DFT results

tetragonal TaNiCu2 in P4/mmm was studied in DFT-PBEsol (remark: without LO-TO splitting), where its highest-frequency Γ mode without LO–TO splitting equals 262 cm^-1.
Within DFT-HSE06, orthorhombic Ga3AlP2Sb2 in Cmm2 (under uniaxial strain of +1.5% in the [001] direction) (remark: without LO-TO splitting) is found to have a highest-frequency Γ mode without LO–TO splitting of 389 cm^-1.
Within DFT-PBEsol, trigonal Ba3MgTa2O9 in P-3m1 (remark: without LO-TO splitting) is found to have a highest-frequency Γ mode without LO–TO splitting of 810 cm^-1.
Ba2LaTaO6 in C2/m (at 2.5 GPa) was studied in PET-MAD-S 1.6 (machine-learned potential) (remark: without LO-TO splitting), where its highest-frequency Γ mode without LO–TO splitting equals 783 cm^-1.
Within PET-OMAD-S (machine-learned potential), 2H-SiC (strained +1.2% in shear between [11-20] and [1-100]) (remark: without LO-TO splitting) is found to have a highest-frequency Γ mode without LO–TO splitting of 841 cm^-1. As measured, unstrained SiC (3-layer polytype, F-43m) has a highest zone-centre phonon of 795 cm⁻¹ (Raman).
tetragonal Ba2AgCuS4 in P4/mmm was studied in DFT-PBEsol (remark: without LO-TO splitting), where its highest-frequency Γ mode without LO–TO splitting equals 302 cm^-1.
Within DFT-r2SCAN, monoclinic Pd2Pt2Al in C2/m (remark: without LO-TO splitting) is found to have a highest-frequency Γ mode without LO–TO splitting of 233 cm^-1.
rhombohedral B2NP in R3m was studied in GFN1-xTB (tight binding) (remark: without LO-TO splitting), where its highest-frequency Γ mode without LO–TO splitting equals 1011 cm^-1.
Within HSE12s, tetragonal In2Te5 in I4/m (ε_biax = -4.5% in the (001) plane, all other strains zero) (remark: without LO-TO splitting) is found to have a highest-frequency Γ mode without LO–TO splitting of 201 cm^-1.
Within PET-MAD-S 1.6 (machine-learned potential), rhombohedral FrRb2Ag3Bi2 in R-3m (remark: without LO-TO splitting) is found to have a highest-frequency Γ mode without LO–TO splitting of 167 cm^-1.
Within HSE06+D3, gamma-InSe (under uniaxial strain of -3% in the [1-100] direction) (remark: without LO-TO splitting) is found to have a highest-frequency Γ mode without LO–TO splitting of 235 cm^-1. In experiments on unstrained InSe (gamma (layered), R3m), the highest zone-centre phonon is 227 cm⁻¹ (Raman).
cubic AgTeF6 in Fm-3m (biaxially strained by +2.4% in the (111) plane) was studied in DFT-r2SCAN (remark: without LO-TO splitting), where its highest-frequency Γ mode without LO–TO splitting equals 459 cm^-1.
In2S3 in C2/m (+1% biaxial strain in the (001) plane) was studied in DFT-PBEsol (remark: without LO-TO splitting), where its highest-frequency Γ mode without LO–TO splitting equals 300 cm^-1. When unstrained In2S3 (beta, I41/amd) is measured, the highest zone-centre phonon is 368 cm⁻¹ (300 K, Raman).
Within HISS, tetragonal LiZn2GaAl in I-4m2 (remark: without LO-TO splitting) is found to have a highest-frequency Γ mode without LO–TO splitting of 265 cm^-1.
Within MACE-MPA-0 (machine-learned potential), AuAsTe4 in C2/m (-1.5% uniaxial strain along [100]) (remark: without LO-TO splitting) is found to have a highest-frequency Γ mode without LO–TO splitting of 146 cm^-1.
Within rVV10, triclinic SbI3Br2Cl6 in P-1 (under 3 GPa) (remark: without LO-TO splitting) is found to have a highest-frequency Γ mode without LO–TO splitting of 336 cm^-1.
Within DFT-PBEsol, monoclinic Ba2CuAgCd2S5 in Cm (remark: without LO-TO splitting) is found to have a highest-frequency Γ mode without LO–TO splitting of 300 cm^-1.
Within MACE-MPA-0+D3(BJ) (machine-learned potential), rhombohedral ordered HgSe0.4Te0.6 in R3m (remark: without LO-TO splitting) is found to have a highest-frequency Γ mode without LO–TO splitting of 156 cm^-1.
Within DFT-r2SCAN, Al2In2PAsSb2 in Fmm2 (remark: without LO-TO splitting) is found to have a highest-frequency Γ mode without LO–TO splitting of 361 cm^-1.
Ga5P4Sb in I-4m2 was studied in DFT-PBEsol (remark: without LO-TO splitting), where its highest-frequency Γ mode without LO–TO splitting equals 366 cm^-1.
rhombohedral ScIn3GaN5 in R3m (biaxially strained by -1.5% in the (0001) plane) was studied in DFT-PBEsol (remark: without LO-TO splitting), where its highest-frequency Γ mode without LO–TO splitting equals 684 cm^-1.
Within DFT-r2SCAN, tetragonal ordered Ba0.8Sr0.2O in I4/m (strained +1.12% in shear between [110] and [001]) (remark: without LO-TO splitting) is found to have a highest-frequency Γ mode without LO–TO splitting of 309 cm^-1.
Within PET-OMat-S (machine-learned potential), orthorhombic AgCuSb2 in Amm2 (remark: without LO-TO splitting) is found to have a highest-frequency Γ mode without LO–TO splitting of 168 cm^-1.
Within DFT-PBEsol, tetragonal HfZrIn in P4/nmm (remark: without LO-TO splitting) is found to have a highest-frequency Γ mode without LO–TO splitting of 185 cm^-1.
tetragonal AgCuZnGeTe4 in I-4 was studied in DFT-PBEsol (remark: without LO-TO splitting), where its highest-frequency Γ mode without LO–TO splitting equals 216 cm^-1.
tetragonal Ti2N2O in I4/mmm was studied in DFT-r2SCAN (remark: without LO-TO splitting), where its highest-frequency Γ mode without LO–TO splitting equals 777 cm^-1.
orthorhombic K2PtSe2 in Cmc2_1 was studied in SevenNet-0 (machine-learned potential) (remark: without LO-TO splitting), where its highest-frequency Γ mode without LO–TO splitting equals 201 cm^-1.
hexagonal YSeF in P-6m2 was studied in DFT-PBEsol (remark: without LO-TO splitting), where its highest-frequency Γ mode without LO–TO splitting equals 341 cm^-1.
Within DFT-r2SCAN, 2H-BaNiO3 (biaxially strained by +3% in the (0001) plane) (remark: without LO-TO splitting) is found to have a highest-frequency Γ mode without LO–TO splitting of 638 cm^-1.
Within DFT-PBEsol, monoclinic Sb2SO6 in C2/c (remark: without LO-TO splitting) is found to have a highest-frequency Γ mode without LO–TO splitting of 1128 cm^-1.
Within PET-OMAD-S (machine-learned potential), rhombohedral BaCaIrGa in R3m (remark: without LO-TO splitting) is found to have a highest-frequency Γ mode without LO–TO splitting of 222 cm^-1.
Within PET-MAD-S 1.6 (machine-learned potential), tetragonal Sr2PdAuN in P4/mmm (remark: without LO-TO splitting) is found to have a highest-frequency Γ mode without LO–TO splitting of 675 cm^-1.